{"compound": "ullmannite-type PdSSb", "space_group": "No. 198", "method": "r²SCAN", "CIE L*": 70, "redness (a*)": 8, "b*": -1, "C*_ab": 8}
{"compound": "Mg3Zn5Ga2", "space_group": "C2/c", "method": "r²SCAN", "Zn-3d N(E_F) per eV per Zn atom": 0.008, "Ga-4s N(E_F) per eV per Ga atom": 0.068, "Ga-4p N(E_F) per eV per Ga atom": 0.37}
{"compound": "cesium calcium bromide (CsCaBr3)", "space_group": "No. 140", "method": "r2SCAN+rVV10 shifted to the HSE06 gap", "direct absorption onset at α = 1 μm⁻¹ [eV]": 6.04, "theoretical onset–gap separation (E_onset − E_gap) [eV]": 0.20, "direct absorption onset at α = 10 μm⁻¹ [eV]": 6.29, "α_direct at λ = 589 nm [per μm]": 0.00, "ideal solar cell efficiency for a 0.5 μm thick absorber with direct absorption only [%]": 0.0}
{"compound": "Ti-Nb-Mo compound Ti2NbMo5", "space_group": "No. 139", "method": "r²SCAN", "E_f [eV per atom]": -0.08}
{"compound": "yttrium nickel ruthenium germanide (Y2Ni4RuGe3)", "space_group": "No. 115", "method": "r²SCAN", "net magnetization [Bohr magnetons per atom]": 0.17}
{"compound": "As4Hf2NiPd3Zr", "space_group": "No. 6", "method": "r²SCAN", "ρλ product along the least favorable axis [×10⁻¹⁶ Ω m²]": 291}
{"compound": "Ni-Zn compound NiZn5", "space_group": "No. 189", "method": "r²SCAN", "average Bader volume per Ni atom [Å3]": 13.4, "average Bader volume per Zn atom [Å3]": 13.0}
{"compound": "C10H13BiI2O2", "space_group": "No. 15", "method": "HSE", "theoretical minimum direct band gap [eV]": 3.64, "theoretical band gap in the presence of spin-orbit coupling [eV]": 3.04, "theoretical direct gap E_g,dir with spin-orbit coupling included [eV]": 3.06}
{"compound": "AsClHg3S4", "space_group": "No. 186", "method": "HSE", "theoretical band gap [eV]": 2.33, "observed": "band gap 2.41 eV (optical absorption)"}
{"compound": "Zr-Au-Ga compound Zr3Au4Ga2", "space_group": "No. 12", "method": "r²SCAN", "Zr-4d N(E_F) per eV per Zr atom": 0.70, "Au-5d N(E_F) per eV per Au atom": 0.10, "Ga-4s N(E_F) per eV per Ga atom": 0.026, "Ga-4p N(E_F) per eV per Ga atom": 0.31}
{"compound": "Mg-Ir-Sn compound Mg5Ir6Sn", "space_group": "No. 65", "method": "r²SCAN", "Ir-5d N(E_F) per eV per Ir atom": 0.46, "Sn-5s N(E_F) per eV per Sn atom": 0.045, "Sn-5p N(E_F) per eV per Sn atom": 0.24}
{"compound": "zirconium iridium boride (Zr4Ir12B15)", "space_group": "No. 2", "method": "r²SCAN", "theoretical band gap in the presence of spin-orbit coupling [eV]": 0.00}